First-principles data

r2SCAN run on InGeSe [#166] finished: theoretical band gap = 0.46 eV
HSE06 run on V5SbO15 [#85] finished: theoretical band gap = 2.21 eV
DD-r2SCANH run on VOF3 [P21/c] finished: theoretical band gap = 8.23 eV
r2SCAN+D4 run on AsP [#36] finished: theoretical band gap = 0.16 eV; vs measured: P0.5As0.5 (alloy, Cmce): band gap = 0.26 eV (absorption edge from polarised infrared reflection)
DD-RSH-CAM with spin-orbit coupling run on chalcopyrite CuBS2 finished: theoretical band gap = 3.08 eV; vs measured: optical gap = 3.61 eV (at an unstated temperature, by diffuse reflectance, on a powder)
r2SCAN+rVV10 run on TiMo2Te6 [#12] finished: theoretical band gap = 0.00 eV
r2SCAN+rVV10 run on Ca4SnTe5 [#166] finished: theoretical band gap = 1.49 eV
evGW0 run on Ba2SrO3 [#71] finished: theoretical band gap = 4.37 eV
HSE06 run on praseodymium oxyselenide (Pr2O2Se) [#164] (remark: 4f levels left out) finished: theoretical band gap = 3.17 eV
r2SCAN+rVV10 run on defect chalcopyrite zinc indium selenide finished: theoretical band gap = 1.47 eV; vs measured: band gap = 1.82 eV (defect chalcopyrite, photoelectric)
r2SCAN run on LaBiTc2O10 [#1] finished: theoretical band gap = 2.45 eV
HSE06 run on Ca3SbBO3 [P63/mmc] finished: theoretical band gap = 2.89 eV
HSE06 run on TiNb3Te3I5 [Cm] finished: theoretical band gap = 1.11 eV
HSE06 run on Sr3BN3 [P4/mmm] finished: theoretical band gap = 1.33 eV
DD-r2SCANH with spin-orbit coupling run on Be2SnP2Se [#119] finished: theoretical band gap = 2.46 eV
HSE06 run on Cu9Cd3GeSb3S13 [#146] finished: theoretical band gap = 2.16 eV
PBEsol run on Ho3Zr2Al4 [#193] (remark: 4f levels left out) finished: theoretical band gap = 0.00 eV
r2SCAN run on CuGe3Si [#164] finished: theoretical band gap = 0.00 eV
r2SCAN+rVV10 run on YSc2Au3Sb4 [#122] finished: theoretical band gap = 0.63 eV
HSE06 run on lutetium sesquioxide (Lu2O3) [#167] finished: theoretical band gap = 5.90 eV; vs measured: Lu2O3 (Ia-3): band gap = 5.79 eV (optical spectra)
HSE06 run on ullmannite-type BiIrTe finished: theoretical band gap = 1.02 eV
r2SCAN run on SrHgHfZrO6 [#7] finished: theoretical band gap = 2.28 eV
HSE06 run on Rb3LiCl4 [R-3c] finished: theoretical band gap = 6.15 eV
HSEsol run on Cd2TiSnO6 [P21/c] finished: theoretical band gap = 3.97 eV